First-principles data

VCrCl6, isolated sheet, in-plane uniaxial ε = +0.5%, ⊥ shortest lattice translation / DFT (PBE) / maximum local spin moment: 3.019 Bohr magnetons
Ni4N [Pm-3m], ε_biax = -1% in the (110) plane / MACE-MPA-0 (machine-learned potential) / cell volume per atom: 9.9 Å³/atom
NaLiSe [F-43m], -2.25% biaxial strain in the (001) plane / DFT (PBE) / cell volume per atom: 22.1 Å³/atom
Ge3Si [P-6m2], +1% [0001] uniaxial strain / SCAN / theoretical minimum direct band gap: 0.398 eV
Al4PAs3 [P3m1] / HSE06@PBE / theoretical Eg: 2.32 eV
Sc2Al [P63/mmc] / PET-MAD-S 1.6 (machine-learned potential) / formation energy from the elements: -0.38 eV/atom
NaLi5As2 [P3m1] / DFT-LDA (remark: without LO-TO splitting) / highest phonon wavenumber at q = 0 (without LO–TO splitting): 451 cm-1
TiTa5Ru6 [P2/m], 6 GPa / r2SCAN meta-GGA / theoretical Eg: 0.00 eV
full-Heusler TiCo2Sn / LDA (VWN) / theoretical Eg: 0.00 eV
WMoS2Se2 [P3m1] / PBE+D3(BJ) / unit-cell parameter a: 3.212 Å / c-axis lattice parameter: 24.83 Å / density: 7.511 g/cc / mean NN distance: 2.458 Å / shortest center-to-vertex distance in the W coordination polyhedron: 2.412 Å / longest center-to-vertex distance in the W coordination polyhedron: 2.530 Å
Ba2YNbO6 [Fm-3m], ε_biax = +1% in the (111) plane / DFT (PBEsol) / cell volume per atom: 15.1 Å³/atom [experiment: unstrained Ba2YNbO6 (Fm-3m): volume = 14.99 Å³/atom (diffraction)]
NaLiNb2Se6 [R32] / DFT (PBE) (remark: doubtful) / D(E) averaged from about 0.2 eV below to about 0.2 eV above EF: 0.197 states/eV per atom